Calculated properties

Rh-Zn-Al compound Rh$_4$Zn$_3$Al [I4/mmm] by WC → D(E) averaged from about 0.2 eV below to about 0.2 eV above E$_F$ 0.416 states/eV per atom
aluminum gallium nitride (Al$_3$GaN$_4$) [Pm-3m] by HSE06+BSE → refractive index at 589 nm including excitonic effects 2.302
LiGa3As2Te2 [P-4m2] by r2SCAN → formation energy from the elements -0.6 eV per atom
CsSnCl$_2$Br [Cm] by PBEsol (remark: doubtful) → ε$_s$ 37
yttrium osmium germanide (YOsGe$_3$) [I4mm] by r2SCAN → wavenumber of the lowest-lying optical phonon at the Brillouin zone centre (negative if imaginary) 88.51 1/cm
strontium calcium oxide (SrCaO$_2$) [I4$_1$/amd], +3% uniaxial strain along [110], other dimensions held by MACE-MPA-0 (machine-learned potential) → strain energy per atom 7.193 meV per atom, uniaxial stress (+ tensile, − compressive) 4.701 GPa
niobium vanadium carbide (NbVC) [Cmmm] by r2SCAN → mass per unit volume 6.833 g/cm3, average nearest-neighbor distance 2.065 Å, lattice parameter a 6.669 Å, lattice parameter b 7.385 Å, unit-cell parameter c 3.076 Å, average Nb-site bond length (3 nearest neighbors) 2.168 Å
titanium gallium nitride (Ti$_3$GaN) [Pm-3m] by LAK → cell volume per atom 14 Å^3/atom
Pt-Pd-Cd compound PtPd$_2$Cd [P4/mmm] by WC → D(E) averaged from about 0.2 eV below to about 0.2 eV above E$_F$ 0.852 states/eV per atom
PbZn3SeTe3 [Pmm2] by PBEsol → harmonic average of the effective mass of holes over crystal directions 0.551 m₀
MgCdSnSe2S [Cm] by r²SCAN+D3(BJ)-ATM → formation energy from the elements -0.9 eV per atom
Hf-Nb-Ru compound HfNb$_3$Ru$_2$ [P4/mmm] by LDA → D(E) averaged from about 0.4 eV below to about 0.4 eV above E$_F$ 1.059 states/eV per atom
cesium rubidium iridium oxide (CsRb$_2$Ir$_3$O$_6$) [Cm] by DD-r²SCANH → calculated energy band gap 3.6 eV
Ca-Ga-Al compound CaGa$_2$Al$_2$ [P4/nmm] by HSE06 → formation energy from the elements -0.3 eV per atom
Na$_2$Ga$_2$SeTe$_3$ [C2] by LDA → calculated direct gap E$_g$,dir 1.527 eV
silver nickel phosphide (AgNiP) [I4/mmm] by r2SCAN → cell volume per atom 14 Å^3/atom
Ga2AlP2As [P-3m1], on the lattice of In2AlP2As by PBEsol → D(E) averaged from about 0.2 eV below to about 0.2 eV above E$_F$ 0.498 states/eV per atom
In$_3$Ga$_5$Se$_5$S$_3$ [P3m1], +1.5% biaxial strain in the (0001) plane by MACE-MPA-0+D3(BJ) (machine-learned potential) → cell volume per atom 26 Å^3/atom
LiMgSeCl [R3m] by LDA (remark: doubtful: it includes the strain energy of another functional's geometry) → formation energy from the elements -1.6 eV per atom
NaGaO$_2$ (sodium gallate) [R-3m] by HSE06 → wavenumber of the lowest-lying optical phonon at the Brillouin zone centre (negative if imaginary) 170.8 1/cm
Zr$_2$GeN [P6$_3$/mmc] by r²SCAN+SOC → cell volume per atom 16 Å^3/atom
BaMg2H6 [P4/mmm] by PET-OMAD-S (machine-learned potential) (remark: without LO-TO splitting) → highest-frequency Γ mode without LO–TO splitting 1749 1/cm
calcium zinc silicide (CaZnSi) [Cmcm] by SG4 → calculated energy band gap 0.0 eV
NaLi$_2$BN$_2$ [I4/mmm] by HSE06 → calculated energy band gap 3.5 eV
Zr$_3$GeSn$_2$ [P3m1] by r2SCAN (remark: without LO-TO splitting) → highest-frequency Γ mode without LO–TO splitting 227 1/cm
Sc4AgAl3 [I4/mmm] by HSE06 → calculated energy band gap 0.0 eV
B2AsN [P-4m2], at 4 GPa by r²SCAN+D4 (remark: doubtful: the gap is so narrow that the bands may be crossed or inverted) → calculated energy band gap 0.1 eV
MgHfO3 [Cmcm] by LAK → calculated energy band gap 4.3 eV
Mg$_2$FeH$_6$ (magnesium iron hydride) [Fm-3m], at 20 GPa by PET-OMAD-S (machine-learned potential) → modulus of rigidity (Hill average) 101.8 GPa, VRH Young's modulus 247.9 GPa, single-crystal elastic constant C11 297.5 GPa, single-crystal elastic constant C12 70.51 GPa, single-crystal elastic constant C44 94.66 GPa, ν$_H$ 0.217
SrGe$_5$Te$_6$ [C2/m] by rev-vdW-DF2 (remark: doubtful: it includes the strain energy of another functional's geometry) → formation energy from the elements -0.4 eV per atom
Y-Zn-In compound Y$_2$ZnIn [P4/mmm], +1.2% uniaxial strain along [001] by r2SCAN → D(E) averaged from about 0.2 eV below to about 0.2 eV above E$_F$ 0.642 states/eV per atom, mean carrier speed at the Fermi energy 3.741 10⁵ m/s, strain energy per atom 0.620 meV per atom, uniaxial stress (+ tensile, − compressive) 0.596 GPa
vacancy-ordered double perovskite cesium hexachloroplumbate(IV) [Fm-3m] by MACE-MPA-0 (machine-learned potential) → cell volume per atom 36 Å^3/atom; vs measured: volume = 31.38 Å³/atom (diffraction)